Formula & Space group & Case & experiment & Functional & Cell volume per atom [Å^3/atom] \\
\hline
Ga$_2$Pd & I4/mcm & - & - & GGA-PBE & 17 \\
arsenic & Pm$\bar{3}$m & - & As (R-3m): volume 21.53 Å³/atom (diffraction) & LDA & 19 \\
PtWSe$_4$ & P2/m & - & - & rVV10 & 23 \\
GaBP$_2$ & R3m & - & - & GGA-PBE & 16 \\
InBN2 & P-6m2 & - & - & rev-vdW-DF2 & 13 \\
Pt$_4$MoNbSi$_6$ & Pm & -0.5% uniaxial strain parallel to [010] & - & GGA-PBE & 15 \\
Mo$_2$VSc & P2/m & biaxially strained by +1.5% in the (010) plane & - & GGA-PBEsol & 16 \\
Sc2O3 & R-3c & +2% uniaxial strain along [0001] & unstrained Sc2O3 (Ia-3): volume 11.80 Å³/atom (diffraction) & CHGNet 0.3.0 (machine-learned potential) & 12 \\
MoPt2-type Ni$_2$V & - & biaxially strained by -1.5% in the (100) plane & unstrained Ni2V (Immm): volume 11.57 Å³/atom (diffraction) & GGA-PBEsol & 11 \\
B1 lead selenide & - & biaxially strained by +1.6% in the (001) plane & unstrained PbSe (Fm-3m): volume 28.71 Å³/atom (diffraction) & GGA-PBE & 31 \\
Bi$_2$Sb$_4$SeTe$_8$ & Cm & - & - & r2SCAN+D3(BJ) & 33 \\
zirconium disulfide & P2$_1$/c & - & - & PET-OMAD-S (machine-learned potential) & 20 \\
β-lithium beryllium silicate & - & - & volume 8.88 Å³/atom (diffraction) & GGA-PBEsol & 9 \\
Ru$_4$AsP & P4mm & - & - & r²SCAN & 14 \\
Cu$_2$SSe & P$\bar{6}$m2 & under 9 GPa & - & SevenNet-0 (machine-learned potential) & 17 \\
demicheleite-(Cl) (BiSCl) & Pnma & +2% uniaxial strain along [010] & unstrained BiSCl (Pnma): volume 25.79 Å³/atom (diffraction) & PBE+D3(BJ) & 25 \\
V$_2$TiZrO$_8$ & C222 & - & - & PET-OMat-S (machine-learned potential) & 12 \\
SnGe$_3$ & R3m & +1% uniaxial strain parallel to [0001] & - & PET-MAD-S 1.6 (machine-learned potential) & 26 \\
HfZrCN & P4/mmm & - & - & GGA-PBE & 12 \\
Ge$_{13}$Si$_3$ & Cm & - & - & GFN1-xTB (tight binding) & 24 \\
GaIn$_3$SbAs$_3$ & Pm & biaxially strained by -2.25% in the (001) plane & - & PET-OMat-S (machine-learned potential) & 29 \\
GaInSeTe & R3m & - & - & SevenNet-0+D3(BJ) (machine-learned potential) & 29 \\
GaNi$_2$Mg & Fm$\bar{3}$m & - & - & r²SCAN & 13 \\
ZnMgS$_2$ & P4/mmm & - & - & optB88-vdW & 17 \\
NbScMg$_2$O$_6$ & P4/mmm & - & - & SevenNet-0 (machine-learned potential) & 13 \\
GaB$_2$Al$_3$P$_6$ & P31m & - & - & PET-OMat-S (machine-learned potential) & 18 \\
Bi$_2$DyO$_4$Br & P4/mmm & - & volume 17.17 Å³/atom (diffraction) & GGA-PBE & 18 \\
Co$_3$IrGeSi$_3$ & R3 & - & - & r²SCAN & 12 \\
NiCu$_4$La & Cmmm & - & - & GGA-PBEsol & 15 \\
ZrSSe & P$\bar{6}$m2 & - & - & PBE+D3(BJ) & 23 \\
hexagonal GST-147 & - & +0.5% uniaxial strain parallel to [0001] & - & LDA & 30 \\
barium stannate & Imma & starting from the Imma phase & BaSnO3 (Pm-3m): volume 13.87 Å³/atom (diffraction) & GGA-PBEsol & 14 \\